{"formula": "Al7 Pd2 Y3", "sg": "R3̄m", "xc": "optB88-vdW", "density of states within about 0.4 eV of the Fermi energy [states/eV per atom]": 0.491}
{"formula": "Cu6 Ga6 Zr1", "sg": "C2/m", "case": "neutral gallium monovacancy (V_Ga) (site 3 of 3), 26-atom cell", "xc": "GGA-PBEsol", "density of states within about 0.4 eV of the Fermi energy [states/eV per atom]": 0.312}
{"formula": "cubic perovskite SrFeO3", "sg": "Pm-3m", "xc": "r²SCAN", "density of states within about 0.4 eV of the Fermi energy [states/eV per atom]": 0.165, "spin polarization P close to the Fermi level [%]": 11.16, "maximum local spin moment [μ_B]": 3.291, "lab value": "ordered moment = 2.96 μB (cubic perovskite, single crystal, for Fe, 2 K, single-crystal neutron diffraction)"}
{"formula": "Na2 Pb2 S3", "sg": "C2/m", "xc": "HSE", "cell volume per atom [Å3/atom]": 28.9}
{"formula": "Ac1 Na2 Se4 Y1", "sg": "P2/m", "case": "cadmium substituting for sodium (Cd_Na) (site 1 of 2), 1 in 8", "xc": "r²SCAN", "ΔE_sub [eV]": 2.67}
{"formula": "As5 La8 P1", "sg": "I4̄", "case": "antimony substituting for arsenic (Sb_As) (site 2 of 2), 10% Sb", "xc": "r²SCAN", "density of states within about 0.4 eV of the Fermi energy [states/eV per atom]": 0.797}
{"formula": "Fr2 H4 Mg1", "sg": "I4/mmm", "case": "neutral magnesium monovacancy (V_Mg), 63-atom cell", "xc": "r²SCAN", "remark": "doubtful: the cell's symmetry or starting geometry may have kept it from a lower structure", "net μ_spin per cell [μ_B]": 2, "maximum local spin moment [μ_B]": 0.309}
{"formula": "Cu6 Ir1 Nb3 Ru6", "sg": "P3m1", "xc": "PET-OMat-S (machine-learned potential)", "cell volume per atom [Å3/atom]": 14.1}
{"formula": "Au1 In2 Pd8", "sg": "Immm", "case": "(001) facet, 6.0 Å film", "xc": "GGA-PBEsol", "density of states within about 0.2 eV of the Fermi energy [states/eV per atom]": 0.976}
{"formula": "Ir3 Mo2 Rh3", "sg": "P6̄m2", "case": "neutral antisite molybdenum on the iridium sublattice (Mo_Ir), 24-atom cell", "xc": "BEEF-vdW", "density of states within about 0.4 eV of the Fermi energy [states/eV per atom]": 0.712}
{"formula": "MgCu2I4", "sg": "I-42m", "xc": "GFN1-xTB (tight binding)", "C44 [GPa]": 13.56, "ν (Hill average)": 0.271, "longitudinal wave velocity of the polycrystalline aggregate [km/s]": 2.687, "S-wave velocity of the polycrystalline material [km/s]": 1.506, "Debye characteristic temperature from elastic data [K]": 155.6}
{"formula": "Hf3 N1 Zn3", "sg": "Fd3̄m", "case": "iron substituting for zinc (Fe_Zn) (6-fold site), 1 in 12", "xc": "r²SCAN", "remark": "doubtful", "density of states within about 0.4 eV of the Fermi energy [states/eV per atom]": 0.541, "maximum local spin moment [μ_B]": 2.730}
{"formula": "Br3 Cd1 In1", "sg": "Pnma", "case": "(010) facet, 8.1 Å film", "xc": "HSE", "ionization potential [eV]": 6.43}
{"formula": "Rh2NiAl3", "sg": "P2/m", "xc": "PET-OMat-S (machine-learned potential)", "cell volume per atom [Å3/atom]": 13.1}
{"formula": "C1 V2", "sg": "P3̄m1", "case": "zirconium substituting for vanadium (Zr_V), 1 in 18", "xc": "r²SCAN", "ΔE_sub [eV]": 1.00}
{"formula": "Ni3 Pt4 Sn1", "sg": "I4/mmm", "case": "(100) facet, 3.9 Å film", "xc": "AM05", "magnetic moment per atom [μB/atom]": 0.36}